Calculated properties

Crystal  Space group  Case  Functional  Volume [Å³ per atom]  measured
CuFe  R-3m, No. 166  -  EAM (force field)  11.8  -
rutile-type ZrO2  -  -  PBE  13.0  ZrO2 (P21/c): volume 11.74 Å³/atom (diffraction)
PbMgSSe  P4/mmm, No. 123  -  PBEsol  23.5  -
rock-salt ScN  -  -  PBE  11.5  volume 11.39 Å³/atom (diffraction)
SnBiSbTe4  R3m  -  rev-vdW-DF2  33.5  -
La2AgZnSb4  P-4m2, No. 115  -  LDA  25.1  -
Au5Sn  R32  -  MACE-MPA-0 (machine-learned potential)  19.0  volume 17.88 Å³/atom (diffraction)
Ta2O5  Pmmn  -  MACE-MPA-0+D3(BJ) (machine-learned potential)  14.1  Ta2O5 (Pmmm): volume 12.73 Å³/atom (diffraction)
Al2PSb  R3m  -  PET-OMat-S (machine-learned potential)  25.3  -
Ru3NiSi4  Pm  -3.6% biaxial strain in the (100) plane  PET-OMat-S (machine-learned potential)  12.8  -
ordered W0.75Mo0.25O3  Cm, No. 8  pressure: 7.5 GPa  PBEsol  13.4  -
Sn4Si3C  P3m1, No. 156  -  SevenNet-l3i5 (machine-learned potential)  25.0  -
YHg  Pm-3m  -1% biaxial strain in the (001) plane  rSCAN  25.3  unstrained YHg (Pm-3m): volume 24.92 Å³/atom (diffraction)
ordered CoGe0.25Si0.75  Pm, No. 6  -  PET-OMat-S (machine-learned potential)  12.1  -
wurtzite GaAs  P63mc, No. 186  ε_[1-100] = -0.8%, uniaxial  SevenNet-0 (machine-learned potential)  23.7  unstrained GaAs (F-43m): volume 22.59 Å³/atom (diffraction)
TiWN2  P3m1, No. 156  -  PBEsol  9.8  -
ordered Cd0.5Hg0.5Se0.5Te0.5  P3m1, No. 156  -  PET-MAD-S 1.6 (machine-learned potential)  32.4  -
ThPtPb  P-62m, No. 189  -  PET-OMat-S (machine-learned potential)  24.9  -
LiNO3  R3m  -  PBE+D3(BJ)  11.3  -
LiAg2Pb  Fm-3m, No. 225  -  r2SCAN  19.6  -
SnZnO2  P4mm  at 1 GPa  PBE+D3(BJ)  15.2  -
Zn3S2Se  P2/m, No. 10  -  PET-OMat-S (machine-learned potential)  18.6  -
ordered Ga0.5Al0.5NO4  C2, No. 5  (001) in-plane biaxial strain of -0.8%  SevenNet-0 (machine-learned potential)  11.1  -
Y2SnSiO7  Cm, No. 8  -  PBEsol  14.2  -